First-principles data

Formula  Space group  Case  Theory  Remark  Result  experiment
(11$\bar{2}$0) SiC$_{3}$ surface  R3m  thickness t = 8.5 Å  r²SCAN  -  E$_{vac}$ − E$_{CBM}$ 4.98 eV  -
monoclinic Ag$_{2}$CO$_{3}$  -  -  SevenNet-l3i5+D3(BJ) (machine-learned potential)  -  atomic volume 12.6 Å³ per atom  volume 12.57 Å³/atom (diffraction)
CaCH2O3Cl  C2/m  Sc substituting for Ca, 1 in 4  SCAN  -  M$_{tot}$ per cell 1 μ_B; largest single-site spin moment (m$_{max}$) 0.150 μ_B  -
Y$_{2}$Tl$_{5}$In  I4/mmm  -  GGA-PBE  -  density of electronic states g(E) within roughly 0.4 eV on either side of the Fermi level 0.519 states/eV per atom  -
(11$\bar{2}$0) TaWMo surface  P3m1  thickness t = 9.1 Å  GGA-PBE  -  average nearest-neighbor distance ⟨d$_{NN}$⟩ 2.687 Å; slab thickness between the outermost nuclei 6.819 Å; minimum atomic pair distance r$_{min}$ 2.658 Å  -
LaBN2  P-1  neutral B vacancy (site 1 of 3), 24-atom cell  GGA-PBEsol  -  mean outward displacement of first-shell atoms from the defect site -0.126 Å; largest displacement magnitude among host-lattice atoms 0.698 Å  -
hcp Mg  P6$_{3}$/mmc  -  PBE+D3(BJ)  doubtful  ⟨v$_{F}$⟩ 9.286 10⁵ m/s  -
zinc blende GaP  F$\bar{4}$3m  -  GW (G0W0@PBE)  -  computed energy gap 2.08 eV  band gap 2.3 eV (p-type)
Ge2STe  Cm  (010) surface, 8.0 Å film  GGA-PBEsol  -  ionization potential 4.84 eV  -
(100) MnP-type VS surface  -  thickness t = 8.8 Å  SevenNet-0 (machine-learned potential)  -  surface energy per unit area 0.99 J/m²  -
ordered Hf$_{0.2}$Ti$_{0.2}$Zr$_{0.6}$N  Imm2  -  PET-OMat-S (machine-learned potential)  -  atomic volume 11.6 Å³ per atom  -
(001) FeSi-type AuBe surface  -  thickness t = 7.0 Å  r²SCAN  -  density of electronic states g(E) within roughly 0.2 eV on either side of the Fermi level 0.288 states/eV per atom  -
ordered Mg$_{0.5}$Zn$_{0.5}$Se$_{0.25}$Te$_{0.75}$  Pmm2  -  WC  -  m$_{h}$* (harmonic average over directions) 0.545 mₑ  -
Al2Cu  P-3m1  Au substituting for Cu, under +2% of biaxial strain in the (0001) plane ({111} on the underlying cubic axes), 1 in 9  GGA-PBEsol  -  density of electronic states g(E) within roughly 0.4 eV on either side of the Fermi level 0.294 states/eV per atom  -
TiTaNb$_{2}$C$_{4}$  P4mm  -  GGA-PBEsol  -  density of electronic states g(E) within roughly 0.4 eV on either side of the Fermi level 0.328 states/eV per atom  -
ZrTi4N5  C2/m  -  r²SCAN  -  density of electronic states g(E) within roughly 0.4 eV on either side of the Fermi level 0.405 states/eV per atom  -